{"compound": "B9C2N9", "space_group": "P1", "method": "r2SCAN+rVV10", "magnetic moment [μ_B/atom]": 0.00}
{"compound": "CsTaNiAs2", "space_group": "I-4m2", "method": "r2SCAN+rVV10", "volume per atom [Å³/atom]": 24.3}
{"compound": "Zr-Co-Ir compound Zr2Co3Ir", "space_group": "R-3m", "method": "DFT-r2SCAN", "volume per atom [Å³/atom]": 14.9}
{"compound": "Zn7Be24PtTe32", "space_group": "P-42m", "system": "(101) surface", "method": "DFT-r2SCAN", "surface energy γ [J m⁻²]": 0.37}
{"compound": "perovskite cadmium titanate", "space_group": "Pnma", "method": "DFT-r2SCAN", "crystallographic density D_x [g/cm3]": 6.30, "cohesive energy [eV per atom]": 5.38, "lab value": "density = 6.5 g/cm³ (orthorhombic, 298 K)"}
{"compound": "calcium zirconium oxide Ca3Zr2O7", "space_group": "Cmc2_1", "method": "DFT-r2SCAN", "magnetic moment [μ_B/atom]": 0.00}
{"compound": "Y-Ru-Ir compound Y2RuIr", "space_group": "P4/mmm", "system": "(111) surface", "method": "DFT-r2SCAN", "work function φ [eV]": 3.53}
{"compound": "europium gallium oxide Eu3GaO", "space_group": "P2_1/m", "method": "DFT-r2SCAN", "crystallographic density D_x [g/cm3]": 7.39, "decomposition energy (negative if stable) [meV/atom]": 59, "cohesive energy [eV per atom]": 3.86, "density of states at the Fermi energy [per eV per atom]": 0.94}
{"compound": "lutetium scandium nitride Lu2Sc6N7", "space_group": "Fm-3m", "method": "DFT-r2SCAN", "crystallographic density D_x [g/cm3]": 6.22, "decomposition energy (negative if stable) [meV/atom]": 37, "cohesive energy [eV per atom]": 6.41, "density of states at the Fermi energy [per eV per atom]": 0.20}
{"compound": "NiIrP6", "space_group": "Pmmn", "method": "DFT-r2SCAN", "bulk modulus [GPa]": 147}
{"compound": "CaBiO2Cl(20-1)", "space_group": "P2_1/m", "method": "r2SCAN+rVV10", "surface energy γ [J m⁻²]": 0.53}
{"compound": "calcium tin telluride Ca8Sn2Te9", "space_group": "R-3m", "method": "DFT-r2SCAN", "volume per atom [Å³/atom]": 32.5}
{"compound": "lead thorium hafnium sulfide Pb2ThHfS6", "space_group": "P2_1/c", "method": "r2SCANh", "formation energy from the elements [eV per atom]": -1.47}
{"compound": "GeSi8C9", "space_group": "P3m1", "system": "point defect H_i", "method": "r2SCAN+rVV10, against HSE06's band edges", "donor ionization energy [eV]": 1.31, "acceptor ionisation energy (E_A − E_V) [eV]": 1.33, "energy separation between the deepest defect level and the nearest band edge [eV]": 1.31}
{"compound": "RbLa3In2Te3", "space_group": "P3m1", "method": "r2SCAN+rVV10", "rigidity modulus [GPa]": 24, "Young's modulus E [GPa]": 60}
{"compound": "Ta-Ir-Pd compound Ta2Ir5Pd", "space_group": "P4/mmm", "method": "DFT-r2SCAN", "volume per atom [Å³/atom]": 14.9}
{"compound": "BaMgGeO4(10-10)", "space_group": "P6_3", "method": "DFT-r2SCAN", "surface energy γ [J m⁻²]": 1.09}
{"compound": "aluminum hafnium tantalum nitride AlHfTaN4", "space_group": "P4_122", "method": "DFT-r2SCAN", "volume per atom [Å³/atom]": 11.8}
{"compound": "cobalt iron selenide CoFe4Se4", "space_group": "I4/m", "method": "DFT-r2SCAN", "crystallographic density D_x [g/cm3]": 6.50, "decomposition energy (negative if stable) [meV/atom]": 88, "cohesive energy [eV per atom]": 4.02, "density of states at the Fermi energy [per eV per atom]": 0.05}
{"compound": "LiAlGeO4", "space_group": "P4122", "method": "r2SCANh", "magnetic moment [μ_B/atom]": 0.00}
{"compound": "mercury zinc sulfide HgZn3S4", "space_group": "Pmn2_1", "method": "DFT-r2SCAN", "formation energy from the elements [eV per atom]": -0.78}
{"compound": "Be2SiO4 (beryllium silicate)", "space_group": "I-42d", "method": "DFT-r2SCAN", "electronic contribution to the dielectric constant from r2SCAN": 2.93}
{"compound": "Zr3As3Te(100)", "space_group": "I-43m", "method": "RPBE", "RPBE-calculated adsorption energy E_ads for CO [eV]": -0.59}
{"compound": "Ti2RuIr2GeSi(021)", "space_group": "Cc", "method": "DFT-r2SCAN", "remark": "may be polar", "surface energy γ [J m⁻²]": 2.26}
{"compound": "vanadium iron boride VFe3B4", "space_group": "Pmmn", "method": "DFT-r2SCAN", "largest local moment [Bohr magnetons]": 2.03, "saturation magnetisation μ_0M_s [T]": 0.00, "magnitude of the spin polarisation of the Fermi-level density of states [%]": 0.00, "magnetic energy difference ΔE = E_other − E_FM (lowest-energy other order) [meV per magnetic atom]": -5}
{"compound": "gallium zirconium nitride GaZr3N2", "space_group": "P6_3/mmc", "method": "DFT-r2SCAN", "crystallographic density D_x [g/cm3]": 6.99, "decomposition energy (negative if stable) [meV/atom]": 65, "cohesive energy [eV per atom]": 6.39, "density of states at the Fermi energy [per eV per atom]": 0.46}
{"compound": "LaBi2CuO4Br2(010)", "space_group": "Cccm", "method": "the study of adsorption in HSE06+D4 (starting from r2SCAN's structures)", "HSE06-D4 adsorption energy of CO [eV]": -0.86}
{"compound": "tantalum chromium carbide Ta5Cr2C5", "space_group": "I4/mmm", "system": "treated as non-magnetic", "method": "DFT-r2SCAN", "formation energy from the elements [eV per atom]": -0.53}
{"compound": "cesium yttrium iodide Cs3Y2I9", "space_group": "P-3m1", "method": "an estimate of Ce³⁺'s light (PBEsol ΔSCF and a learned potential's force constants)", "estimated Ce³⁺ Stokes shift [eV]": 0.15, "estimated FWHM of each of the two Ce³⁺ emission bands at 300 K [meV]": 148}
{"compound": "KBiSe2", "space_group": "Fd-3m", "method": "r2SCAN+rVV10", "crystallographic density D_x [g/cm3]": 5.68, "decomposition energy (negative if stable) [meV/atom]": 18, "cohesive energy [eV per atom]": 3.12}
{"compound": "GaO (gallium monoxide)", "space_group": "P6_3/mmc", "method": "rev-vdW-DF2", "volume per atom [Å³/atom]": 13.2}
{"compound": "iridium aluminum silicide Ir19Al17Si25", "space_group": "I-4m2", "method": "DFT-r2SCAN", "formation energy from the elements [eV per atom]": -0.65}